DFT results

SnZrCl6 (P-31m); PET-OMat-S (machine-learned potential) (remark: doubtful: it includes the strain energy of another functional's geometry); formation energy: -1.7 eV per atom
Mo3S4Se2, nanosheet; SevenNet-0 (machine-learned potential); lowest ω_opt(Γ) (< 0 if imaginary): 73.21 cm⁻¹
BaYCu2O5 (P4/mmm), -2.25% biaxial strain in the (001) plane; PET-OMAD-S (machine-learned potential); atomic volume: 12 Å³ per atom
VTi2CN2 (C2/m), -1% equibiaxial strain in (100); LAK; DOS near EF (about ±0.4 eV): 0.399 states/eV per atom
CoFe3B4 (Pm); WC (remark: doubtful: it includes the strain energy of another functional's geometry); formation energy: -0.4 eV per atom
AgLiF4 (P2_1/c), +4.5% [100] uniaxial strain; PET-MAD-S 1.6+D3(BJ) (machine-learned potential); atomic volume: 13 Å³ per atom
alpha-quartz silicon(IV) oxide, under an applied pressure of 5 GPa; HSE06@PBE; calculated band gap Eg: 7.9 eV; vs expt.: SiO2 (quartz, P3121) at ambient pressure: band gap 9.0 eV (approximate)
β-Si3N4 (P63/m), +3% uniaxial strain along [0001]; DFT-HSE06; calculated band gap Eg: 5.1 eV; vs expt.: unstrained Si3N4 (amorphous): band gap 5.0 eV (approximate value)
NbMoS3Se, sheet; WC (remark: doubtful); work function: 6.0 eV
CdZnO2 (P3m1), -1% biaxial strain in the (0001) plane; DFT-PBEsol (remark: without LO-TO splitting); highest-frequency Γ mode without LO–TO splitting: 545 cm⁻¹
Al2Ga2PAs3 (Cm), under uniaxial strain of +2% in the [100] direction, other dimensions fixed; GFN1-xTB (tight binding); total energy per atom referenced to zero strain: 3.161 meV atom⁻¹; uniaxial tensile stress (negative in compression): 2.182 GPa
GaSc4N5 (Immm), in the unit cell of Sc4InN5; DFT-PBEsol; transverse wave speed cT in a polycrystalline solid: 5.046 km/s; θD^el: 737.5 K
Co3PdGe2Si2 (Pm); rev-vdW-DF2; DOS near EF (about ±0.2 eV): 0.405 states/eV per atom
LiBeSb (P63/mmc); DFT-PBE; formation energy: -0.2 eV per atom
SnVSe4 (P-3m1), +2.25% equibiaxial strain in (0001); PBE+D3(BJ); magnetic moment per atom: 0.2 μB per atom
MoTiLi2O6 (R3), -1.5% equibiaxial strain in (11-20); DFT-PBE; c lattice constant: 13.56 Å; theoretical density: 4.148 g/cc; mean distance to the closest neighbouring atom: 1.860 Å; minimum first-shell distance around Mo: 1.799 Å; distance from molybdenum to the furthest atom in its first coordination sphere: 1.817 Å; strain along the (11-20) plane normal: 0.976 %
BiNiSc (F-43m), in the unit cell of ScNiSb; DFT-r2SCAN; magnetic moment per atom: 0.0 μB per atom
hexagonal indium mononitride, +2% equibiaxial strain in (0001); DFT-PBEsol; atomic volume: 16 Å³ per atom; vs expt.: unstrained InN (P63mc): volume 15.39 Å³/atom (diffraction)
SnZrPb2O6 (Pmm2), +1.5% [100] uniaxial strain; SevenNet-0 (machine-learned potential); atomic volume: 15 Å³ per atom
ZnB4Ge (Pmmm), at 9 GPa; PET-OMat-S (machine-learned potential); atomic volume: 9 Å³ per atom
Mo4S7Se (Cm); GFN1-xTB (tight binding) (remark: doubtful: it relaxed to a cell whose proportions differ from the given one's by over 8%); atomic volume: 18 Å³ per atom
InHg2AgY4 (R-3m), +1.12% shear, axes [0001] and [11-20]; DFT-r2SCAN; mean distance to the closest neighbouring atom: 3.147 Å; minimum first-shell distance around Ag: 3.144 Å; distance from silver to the furthest atom in its first coordination sphere: 3.195 Å
SnWO5 (Cc), -1% uniaxial strain along [010]; DFT-r2SCAN (remark: doubtful); effective mass of electrons: 1.39 mₑ
layered hexagonal aluminium nitride; DFT-PBEsol (remark: without LO-TO splitting); highest-frequency Γ mode without LO–TO splitting: 689 cm⁻¹; vs expt.: AlN (F-43m): highest zone-centre phonon 646 cm⁻¹ (film, infrared spectroscopic ellipsometry)